DFT results

PET-OMAD-S+D3(BJ) (machine-learned potential) gives Hf2SiN4 (I-42d) a bulk modulus K of 197 GPa.

GGA-PBEsol gives Al3CoPt4 (P3m1) a crystallographic density Dx of 13.45 g/cc, a mean NN distance of 2.533 Å, a cell length a of 2.845 Å, a c lattice constant of 16.21 Å and an average distance from the Pt site to its 12 nearest neighbors of 2.756 Å.

GGA-PBE predicts that Ga2InScSe6 (R3) (remark: doubtful: it includes the strain energy of another functional's geometry) has an E_f of -0.69 eV atom⁻¹.

PET-MAD-S 1.6 (machine-learned potential) gives NbZrPb2O6 (P4/mmm) (at 20 GPa) a volume of 12.6 Å^3/atom.

DFT-LDA predicts that AlFe2Mn (I4/mmm) (+0.75% equibiaxial strain in (100)) has a magnetization M of 0.00 μ_B/atom. Measurements on unstrained AlFe2Mn (Fm-3m) find a saturation moment per atom of 0.3425 μB (2 K, spontaneous magnetization).

GGA-PBEsol gives SnSi2C3 (I-4m2) (+1.2% equibiaxial strain in (001)) an average electron effective mass of 0.29 mₑ.

HSE06@PBE predicts that wurtzite MgTe (-0.75% equibiaxial strain in (0001)) has a calculated band-gap energy of 3.15 eV. In experiments on unstrained MgTe (β, wurtzite, P63mc), the band gap is 3.49 eV (direct).

rev-vdW-DF2 gives GeSiCSn (P3m1) an E_f of 0.49 eV atom⁻¹.

r2SCAN+SOC gives TaBiSe4 (Cmmm) (remark: doubtful: it includes the strain energy of another functional's geometry) an E_f of -0.39 eV atom⁻¹.

r²SCAN gives monoclinic SnK2Br6 (-1.5% equibiaxial strain in (001)) (remark: doubtful) a hole eff. mass (directional harmonic avg.) of 3.371 mₑ.

GGA-PBEsol gives PbMnO3 (R3c) (remark: not the ground state) a crystallographic density Dx of 9.181 g/cc, a mean NN distance of 2.026 Å, a cell length a of 5.434 Å, a c lattice constant of 13.16 Å and an average distance from the Pb site to its 6 nearest neighbors of 2.568 Å.

DFT-LDA predicts that CrB-type SrSi (-1.2% equibiaxial strain in (100)) has an average DOS within approximately ±0.2 eV of the Fermi level of 0.387 states/eV per atom.

GGA-PBEsol predicts that HgBaF2Cl2 (R-3m) has a volume of 25.0 Å^3/atom.

r²SCAN predicts that HgCdSe2 (P3m1) (-1% equibiaxial strain in (0001)) has a (0001) out-of-plane strain of 0.903 %.

GGA-PBE gives a two-dimensional (2D) nanosheet of TaTe2 (strained +3% along both in-plane axes) a calculated band-gap energy of 0.00 eV.

GGA-PBE predicts that VRuSi (F-43m) has a volume of 15.5 Å^3/atom.

GGA-PBE predicts that MnPdCoFe (Pmmm) has an average DOS within approximately ±0.2 eV of the Fermi level of 0.831 states/eV per atom, an average vF of 3.035 10⁵ m/s, a spin polarization near the Fermi level of -57.27 % and a maximum site-projected spin moment of 3.455 μB.

optB88-vdW gives MoSSe (P-6m2) (uniaxial [11-20] strain of -1.5%, laterally clamped) a calculated band-gap energy of 0.76 eV. Experiment gives MoSSe (Janus 1H monolayer, P3m1) an optical gap of 1.75 eV (monolayer, 77 K, photoluminescence).

r2SCAN+D3(BJ) predicts that Bi2SeTe2 (R3m) has an energy relative to the Cm phase of -67.98 meV atom⁻¹.

GGA-PBE gives a sheet of HfSSe an ionization energy of 6.52 eV.

r²SCAN gives a sheet of Sb2Te3 (-1.5% biaxial strain in its plane) an ionization energy of 4.82 eV.

MACE-MPA-0 (machine-learned potential) predicts that NbTaLi2O6 (R-3) (+0.5% axial strain in the [11-20] direction) has a volume of 11.1 Å^3/atom.

MS2 gives TaWS2Se2 (C2/m) (remark: doubtful: it includes the strain energy of another functional's geometry) an E_f of -0.65 eV atom⁻¹.

GGA-PBEsol predicts that SnSi2Ge3 (C222) (+1% biaxial strain in the (001) plane) has a calculated band-gap energy of 0.21 eV.